First-principles data

## AgNbO₃ [#63], -1% uniaxial strain along [001]
HSE06@PBE results
theoretical smallest direct gap: 2.888 eV
experiment: unstrained AgNbO3 (Pbcm): band gap = 2.8 eV (polycrystal, UV-vis absorption)